Mn2CoNi in Pmmm / PBEsol / volume: 10.6 Å³ per atom
trigonal Mg₂NF in P3̄m1 / r2SCAN / volume: 11.6 Å³ per atom [measured: Mg2NF (I41/amd): volume 11.00 Å³/atom (diffraction)]
wurtzite CdS in P6₃mc / r2SCAN+D3(BJ) / volume: 25.0 Å³ per atom [measured: volume 25.12 Å³/atom (diffraction)]
Mg2Cd4ZnHgTe8 in Imm2 / PBE / volume: 35.0 Å³ per atom
PbTiO3 in Amm2 / r2SCAN / volume: 12.5 Å³ per atom [measured: PbTiO3 (P4mm): volume 12.62 Å³/atom (298 K, diffraction)]
rhombohedral NbSTe in R3m / r2SCAN+rVV10 / volume: 23.4 Å³ per atom
orthorhombic TiSnO₄ in Pnc2 / PBE / volume: 11.5 Å³ per atom
orthorhombic InCu₃O₂ in Pmma, pressurized to 4 GPa / PBE (remark: doubtful: it relaxed to a cell whose proportions differ from the given one's by over 8%) / volume: 15.2 Å³ per atom
tetragonal Hf₂Si₂PI in P4mm / PET-OMat-S (machine-learned potential) / volume: 19.5 Å³ per atom
tetragonal ordered AlAs₀.₈Sb₀.₂ in I4̄m2, (001) biaxial strain, ε = +0.5% / GFN1-xTB (tight binding) / volume: 22.5 Å³ per atom
rock-salt AgCl, initial structure: rock salt / PBEsol / volume: 20.4 Å³ per atom [measured: volume 21.33 Å³/atom (diffraction)]
monoclinic Ni₄Al₂BiSb in Pm, +0.5% uniaxial strain parallel to [001] / PET-OMat-S (machine-learned potential) / volume: 15.3 Å³ per atom
hexagonal ordered Ge₁.₅Sn₁.₅N₄ in P6̄, (0001) biaxial strain, ε = -1.2% / PET-MAD-S 1.6 (machine-learned potential) / volume: 14.0 Å³ per atom
fluorite-type SiO₂ / rSCAN / volume: 7.7 Å³ per atom [measured: SiO2 (P3221): volume 12.54 Å³/atom (diffraction)]
orthorhombic HfTaNb₂N₄ in Pmm2 / LDA / volume: 10.5 Å³ per atom
tetragonal La₂TiFeO₆ in P4/mmm / SevenNet-l3i5 (machine-learned potential) / volume: 12.5 Å³ per atom
Mn6CBi4 in P63/mmc / PBE / volume: 18.6 Å³ per atom
Li2SrTa2O7 in I4/mmm, -1.2% biaxial strain in the (001) plane / PBE / volume: 12.1 Å³ per atom [measured: unstrained Li2SrTa2O7 (I4/mmm): volume 11.83 Å³/atom (diffraction)]
cubic Li₂MgIn in Fm3̄m / LDA / volume: 17.3 Å³ per atom
β-MoB in Cmcm / PET-OMat-S (machine-learned potential) / volume: 10.4 Å³ per atom [measured: MoB (I41/amd): volume 10.23 Å³/atom (diffraction)]
trigonal InGa₅N₆ in P31m, (101̄0) biaxial strain, ε = -2% / GFN1-xTB (tight binding) / volume: 13.2 Å³ per atom
monoclinic LaYTa₂O₈ in P2 / PBEsol / volume: 12.8 Å³ per atom
tetragonal HfWSe₅ in I4mm, pressurized to 1 GPa / PET-OMat-S (machine-learned potential) / volume: 39.8 Å³ per atom
orthorhombic NbRh in Pmma, -1% uniaxial strain parallel to [010] / CHGNet 0.3.0 (machine-learned potential) / volume: 16.1 Å³ per atom [measured: unstrained NbRh (Pmma): volume 15.25 Å³/atom (diffraction)]
orthorhombic AgBiPCl in Pmn2₁ / SevenNet-l3i5+D3(BJ) (machine-learned potential) / volume: 22.9 Å³ per atom
rhombohedral Sb₂Te₃ in R3̄m, (0001) biaxial strain, ε = -0.5% / PET-MAD-S 1.6+D3(BJ) (machine-learned potential) / volume: 32.7 Å³ per atom [measured: unstrained Sb2Te3 (R-3m): volume 31.24 Å³/atom (diffraction)]
Hf2SiN4 in I-42d, -1.2% biaxial strain in the (001) plane / PBE / volume: 12.3 Å³ per atom
orthorhombic HfNiGe₂Si₂ in F222, pressurized to 3 GPa / PET-OMat-S (machine-learned potential) / volume: 15.2 Å³ per atom
Ti2N2O in Cmc21 / PBEsol / volume: 16.3 Å³ per atom
tetragonal Sr₂ZrTiO₆ in I4/m, (110) biaxial strain, ε = +3% / PET-OMat-S (machine-learned potential) / volume: 13.8 Å³ per atom
monoclinic ordered Si₀.₅Ge₀.₅ in Cc, (010) biaxial strain, ε = -1% / PBEsol / volume: 21.1 Å³ per atom
orthorhombic PtCo₂Si₆ in Immm / PBEsol / volume: 13.5 Å³ per atom